{"compound": "NiAsS₄", "space_group": "C2/m", "method": "DFT-LDA", "lowest zone-center optical phonon frequency (negative if imaginary) [cm⁻¹]": 134.3}
{"compound": "Sn₃AlPd₂", "space_group": "Pn3̄m", "method": "SCAN+rVV10", "remark": "doubtful", "mean density of states in a window of roughly ±0.4 eV centred on EF [states/eV per atom]": 0.361}
{"compound": "B2 MgAu", "experiment": "volume = 17.48 Å³/atom (diffraction)", "method": "EAM (force field)", "volume per atom [Å³/atom]": 19.1}
{"compound": "SnBaK₂I₆", "space_group": "R3", "method": "MACE-MPA-0 (machine-learned potential)", "Hill shear modulus [GPa]": 4.18, "Hill-averaged Young's modulus [GPa]": 11.38, "C11 [GPa]": 19.94, "C12 [GPa]": 11.02, "C13 [GPa]": 11.60, "C33 [GPa]": 15.27}
{"compound": "Al₃PAs₂", "space_group": "P3m1", "method": "GGA-PBEsol", "static dielectric constant κ": 11.3}
{"compound": "RhAgCs₂Cl₆", "space_group": "Fm3̄m", "method": "GGA-PBEsol", "C44 [GPa]": 15.33, "polycrystalline Poisson's ratio ν (Hill average)": 0.325, "aggregate compressional wave velocity VP [km/s]": 3.555, "transverse wave speed cT in a polycrystalline solid [km/s]": 1.811, "ΘD (elastic) [K]": 206.3}
{"compound": "Hf₄CN₃", "space_group": "Pmmm", "method": "optB88-vdW", "enthalpy of formation [eV atom⁻¹]": -1.79}
{"compound": "α-ZnP₂", "system": "+1.5% shear deformation between [001] and [100]", "experiment": "unstrained ZnP2 (P41212): band gap = 2.14 eV (300 K, indirect absorption edge)", "method": "AM05+U", "computed energy band gap [eV]": 1.36}
{"compound": "La₂SiO₅", "space_group": "I4₁/amd", "method": "mBEEF", "electron band mass [m0]": 0.75}
{"compound": "SrLaS2F", "space_group": "P4/nmm", "method": "HISS+SOC", "computed energy band gap [eV]": 1.38}
{"compound": "MgSiN₂", "space_group": "Cm", "method": "r2SCAN meta-GGA", "enthalpy of formation [eV atom⁻¹]": -1.22}
{"compound": "ordered Ba₀.₅Ca₀.₅Mg", "space_group": "C2/m", "method": "GGA-PBEsol", "volume per atom [Å³/atom]": 34.5}
{"compound": "CuAl3N2S2", "space_group": "P-4m2", "method": "MACE-MPA-0 (machine-learned potential)", "bulk modulus [GPa]": 124}
{"compound": "Ni₄RhTa", "space_group": "F4̄3m", "system": "under biaxial strain of +1.5% in the (001) plane", "method": "r2SCAN meta-GGA", "remark": "without LO-TO splitting", "highest-frequency Γ mode without LO–TO splitting [cm⁻¹]": 420}
{"compound": "MoRhCu2", "space_group": "P4/mmm", "system": "on the lattice of TiRhCu2", "method": "WC", "mean density of states in a window of roughly ±0.2 eV centred on EF [states/eV per atom]": 1.206, "average vF [10⁵ m/s]": 2.962}
{"compound": "Cd3STe2", "space_group": "Imm2", "method": "HSE06 hybrid DFT", "computed energy band gap [eV]": 1.40}
{"compound": "Mo₂Nb₃", "space_group": "Fmmm", "method": "HSEsol", "computed energy band gap [eV]": 0.00}
{"compound": "BiAgSrBa", "space_group": "F4̄3m", "method": "TM", "enthalpy of formation [eV atom⁻¹]": -0.61}
{"compound": "TiHfOS", "space_group": "P6₃mc", "method": "mBEEF", "computed energy band gap [eV]": 0.00}
{"compound": "AlBP₂", "space_group": "P4̄m2", "system": "under biaxial strain of -1% in the (001) plane", "method": "r2SCAN meta-GGA", "remark": "without LO-TO splitting", "highest-frequency Γ mode without LO–TO splitting [cm⁻¹]": 682}
{"compound": "CuBa₂O₃", "space_group": "Immm", "system": "under uniaxial strain of -0.5% in the [001] direction", "method": "HSE06 hybrid DFT", "computed energy band gap [eV]": 0.00}
{"compound": "Ga₂In₅P₇", "space_group": "I4̄m2", "method": "r2SCAN meta-GGA", "volume per atom [Å³/atom]": 24.1}
{"compound": "Ba₂AsPS₆", "space_group": "R3", "method": "HSE06+D3(BJ)", "computed energy band gap [eV]": 2.59}
{"compound": "Ta₆O", "space_group": "C2/m", "system": "at 20 GPa", "method": "HSE06 hybrid DFT", "remark": "without LO-TO splitting", "highest-frequency Γ mode without LO–TO splitting [cm⁻¹]": 735}